formula & space group & case & functional & remark & volume [Å³ per atom] & experiment \\
\hline
B2 AlIr & Pm-3m, #221 & - & r2SCAN & - & 13 & - \\
zincblende BP & F-43m, #216 & uniaxially strained by +1.6% along [001] & r2SCAN & - & 12 & unstrained BP (F-43m): volume 11.77 Å³/atom (diffraction) \\
cubic perovskite BaF3Li & - & - & SCAN & - & 13 & - \\
GeSSe & P3m1, #156 & - & PBEsol+D3 & - & 20 & - \\
W & Im-3m & - & PBEsol & - & 16 & volume 15.85 Å³/atom (diffraction) \\
AlInNSb & R3m, #160 & - & vdW-DF2 & - & 25 & - \\
rocksalt SSc & Fm-3m, #225 & 5 GPa & PET-OMAD-S (machine-learned potential) & - & 16 & SSc (Fm-3m) at ambient pressure: volume 17.23 Å³/atom (diffraction) \\
wurtzite SZn & - & - & SCAN & - & 19 & volume 19.81 Å³/atom (diffraction) \\
β′-AgMg & - & +1.5% isotropic strain within the (001) plane & PBEsol & doubtful: the k-mesh, or the interpolation on it, may be too coarse & 18 & unstrained AgMg (Pm-3m): volume 18.00 Å³/atom (diffraction) \\
defect chalcopyrite Al2CdSe4 & - & - & PBEsol & - & 25 & volume 25.20 Å³/atom (diffraction) \\
rocksalt ClLi & - & -1.5% isotropic strain within the (110) plane & LDA & - & 15 & unstrained ClLi (Fm-3m): volume 17.00 Å³/atom (diffraction) \\
In2GaP3 & I-4m2 & - & PBE & - & 25 & - \\
rocksalt SeSr & Fm-3m, #225 & +1.5% isotropic strain within the (001) plane & PET-OMat-S (machine-learned potential) & - & 32 & unstrained SeSr (Fm-3m): volume 30.23 Å³/atom (diffraction) \\
δ-Al3Ni2 & P-3m1, #164 & - & PBEsol & - & 13 & - \\
InGaAlAs3 & Imm2 & - & PBE & - & 26 & - \\
rock-salt CaS & Fm-3m & at 2 GPa & LDA & - & 21 & CaS (Fm-3m) at ambient pressure: volume 23.03 Å³/atom (diffraction) \\